First-principles data

- zabuyelite (Li2CO3) (C2/c): HSE06@PBE calculated smallest direct gap 7.393 eV [experimental value: optical gap 7.5 eV (roughly, between 7.1 and 7.6 eV by the onset's assumed shape, at 295 K, by reflection electron energy loss spectroscopy)]
- Hf2MoN3 (Immm): r²SCAN (remark: doubtful: it includes the strain energy of another functional's geometry) energy of formation -1.38 eV per atom
- HfCoO3 (R-3): PBE (remark: without LO-TO splitting) top optical phonon 632 cm⁻¹
- TiVO4, sheet, -0.8% biaxial strain in its plane: PBEsol work function 6.23 eV
- ordered Sc0.5Al0.5N (R-3m): PBEsol lowest optical phonon at the zone centre (negative if imaginary) 217.1 cm⁻¹, mean electronic relative permittivity 8.108, long-wavelength refractive index (mean over directions) 2.847, birefringence (extraordinary less ordinary index) -0.023
- molybdenum phosphide (P63/mmc): SevenNet-0 (machine-learned potential) volume 14.7 Å³ per atom [experimental value: MoP (P-6m2): volume 14.35 Å³/atom (diffraction)]
- gallium(III) oxide (R-3), -1.2% [0001] uniaxial strain: SevenNet-0 (machine-learned potential) energy relative to the unstrained cell 0.964 meV/atom, uniaxial stress, positive in tension -2.448 GPa
- Y3LaN4 (Cmmm): r2SCAN0 calculated smallest direct gap 2.040 eV
- NbPbO3 (Pm-3m): PBEsol bulk modulus 200 GPa
- Al4CuNiW2 (P4/mmm): PBEsol lattice constant a 3.806 Å, lattice constant c 7.645 Å, density 8.963 g/cm³, mean distance to the nearest neighbour 2.681 Å, shortest distance from Ni to its first shell of neighbours 2.677 Å, longest distance from Ni to its first shell of neighbours 2.692 Å
- CuAg2Co5 (P3m1): PBE (remark: doubtful: it includes the strain energy of another functional's geometry) energy of formation 0.26 eV per atom
- Ge2As2Te5 (P-3m1), under 1 GPa: rev-vdW-DF2 volume 27.0 Å³ per atom